ordered Hf₀.₅Ti₀.₅O₂ (space group I4₁md) / PBEsol / volume per atom 11.4 A^3/atom
Ca3At4I2 (space group P-1) / rVV10 / volume per atom 42.1 A^3/atom
InNiRhSc (space group Imm2) / SG4 / volume per atom 15.6 A^3/atom
ZnBeGe₂As₄ (space group I4̄), uniaxially strained by +0.5% along [110] / r2SCAN / volume per atom 21.2 A^3/atom
Ni₂RuIrSi₂ (space group P4mm) / PBEsol / volume per atom 12.1 A^3/atom
ZnHgCd₂Te₄ (space group R3m) / r2SCAN / volume per atom 33.6 A^3/atom
ZrAuCl6 (space group P-1), -1% biaxial strain in the (010) plane / rVV10 / volume per atom 25.1 A^3/atom
ZnRu₂Nb (space group Fm3̄m), pressure: 10 GPa / SCAN / volume per atom 13.9 A^3/atom
In2TeS4 (space group C2/m), -1.5% biaxial strain in the (001) plane / HSE06+D3 / volume per atom 26.9 A^3/atom
Cu₂TiSb (space group P4/mmm) / MS-B86bl / volume per atom 15.3 A^3/atom
GaAlCdSe₃Te (space group P1), (100) biaxial strain, ε = -1.5% / SOGGA / volume per atom 26.1 A^3/atom
BCl₃ (boron(III) chloride) (space group P6₃/m), pressure: 4 GPa / vdW-DF3-opt2 / volume per atom 19.6 A^3/atom [measured: BCl3 (P63/m) at ambient pressure: volume 26.21 Å³/atom (diffraction)]
AlGa₄LuP₆ (space group P3m1) / HISS / volume per atom 21.4 A^3/atom
SnPbSi4C2Ge4 (space group Cm) / LDA / volume per atom 19.0 A^3/atom
ordered Mg₀.₂₅Cd₀.₇₅O (space group P4̄3m), uniaxially strained by -0.75% along [110] / r2SCAN / volume per atom 15.0 A^3/atom
rock salt zirconium(III) nitride (space group Fm3̄m) / rev-vdW-DF2 / volume per atom 12.0 A^3/atom [measured: volume 11.99 Å³/atom (diffraction)]
Zn₅HgS₆ (space group P3m1) / PBEsol / volume per atom 20.1 A^3/atom
In₄CuAu (space group P4/mmm), (110) biaxial strain, ε = +1% / PET-MAD-S 1.6 (machine-learned potential) / volume per atom 22.5 A^3/atom
Hf₃Se₄Te₂ (space group C2/m), (100) biaxial strain, ε = -4.5% / r2SCAN+D3(BJ) / volume per atom 26.8 A^3/atom
ordered Rb₀.₅Cs₀.₅Br (space group R3̄m) / LDA / volume per atom 40.1 A^3/atom
PbRaSe₂ (space group R3̄m) / PBEsol / volume per atom 33.2 A^3/atom
BiK₂CsF₆ (space group R3) / r2SCAN / volume per atom 21.2 A^3/atom
GaZn₂Pt (space group P4/mmm) / WC / volume per atom 14.7 A^3/atom
GaRbC₂O₆ (space group R3̄) / HSE06 / volume per atom 12.8 A^3/atom
MgCdSn2Sb4 (space group I-4) / PBEsol / volume per atom 34.3 A^3/atom
La6MoO12 (space group R-3), at 6 GPa / PET-MAD-S 1.6 (machine-learned potential) / volume per atom 15.2 A^3/atom
Ag2InGaSSe3 (space group P1) / PBEsol / volume per atom 24.8 A^3/atom
Ba₂GeSe₄ (space group Ama2) / PBEsol+D3(BJ) / volume per atom 29.6 A^3/atom [measured: Ba2GeSe4 (P21/m): volume 30.72 Å³/atom (diffraction)]
HfSeH2 (space group Pmn21) / HSE06 / volume per atom 11.7 A^3/atom
Al₃YO₆ (space group R3), uniaxially strained by +2.25% along [0001] / SCAN+rVV10 / volume per atom 9.6 A^3/atom
WGe2 (space group I4/mmm) / LDA / volume per atom 14.8 A^3/atom
ScTi2Si2 (space group P4/mbm) / OFR2 / volume per atom 16.0 A^3/atom